Formula, Space group, Method, Volume per atom [Å³/atom], experimental value
Zr3In4, P4/mbm, PBEsol, 23.1, -
Sc2Hf2Zr, "R-3m, no. 166", PBEsol, 22.2, -
CsRbBi2O5, "P1, no. 1", AM05, 23.7, -
BaSr2Zr2PbO9, "P3m1, no. 156", SCAN, 14.8, -
Cd3SnPb2As3Sb3, "Cm, no. 8", PBEsol, 31.7, -
Sn2Se3 (tin sesquiselenide), "Pnma, no. 62", r²SCAN, 28.2, -
Hf3Zr3FeSe2, "P31m, no. 157", r²SCAN, 19.0, -
BaSrMg5Ag5, "Pmmm, no. 47", WC, 23.6, -
MgCd4S3TeSe, "Pm, no. 6", r²SCAN, 27.5, -
Mg4Sn3GeN8, "P1, no. 1", HSE06, 13.3, -
CdZn2SSe2, "I-4m2, no. 119", Stillinger-Weber (force field), 23.4, -
Ti4NbGe3, "I4/mcm, no. 140", r²SCAN, 16.1, -
Sc2AgAuAl2, "P3, no. 143", HISS, 18.5, -
Fe4Co3Pd, I41/amd, PET-OMat-S (machine-learned potential), 12.2, -
BaSrMg2Ag2, Fmm2, PBEsol, 28.9, -
Cu2ZnSnS2Te2, "Fmm2, no. 42", PET-MAD-S 1.6 (machine-learned potential), 24.0, -
Sc4Rh8Zn2InGe, C2/m, r²SCAN, 15.2, -
Ta2Mo3Fe, "R-3m, no. 166", SevenNet-0 (machine-learned potential), 16.0, -
La2Au2Ga, P4/mbm, PET-MAD-S 1.6 (machine-learned potential), 25.8, -
Cd4Te3Se, "Cm, no. 8", PET-OMat-S (machine-learned potential), 34.7, -
YIn6, "P4/nbm, no. 125", r²SCAN, 26.4, -
TaIr2Co, "Ama2, no. 40", MACE-MPA-0 (machine-learned potential), 14.2, -
CsIBr, Cm, PBEsol, 50.0, -
Rh2B, "Pnma, no. 62", r²SCAN, 11.5, -
HfTiNb2Ge2, Fmm2, PBEsol, 17.3, -
CdSnF6, "P4/mmm, no. 123", r²SCAN, 19.2, CdSnF6 (R-3): volume 15.06 Å³/atom (diffraction)
K2Li4SbAs, "Pmm2, no. 25", HSE06, 25.4, -
Ga4Sb3As, "Cm, no. 8", PBEsol, 27.0, -
CuBiS2, "R-3m, no. 166", HSE06, 27.3, CuBiS2 (Pnma): volume 21.81 Å³/atom (diffraction)
LiCd2GaSe2S2, "Fmm2, no. 42", r²SCAN, 24.4, -
MnPt2Se6, "C2/m, no. 12", r2SCAN+rVV10, 22.4, -
Zr2N2O, C2/m, r2SCAN+D3(BJ)-ATM, 13.9, -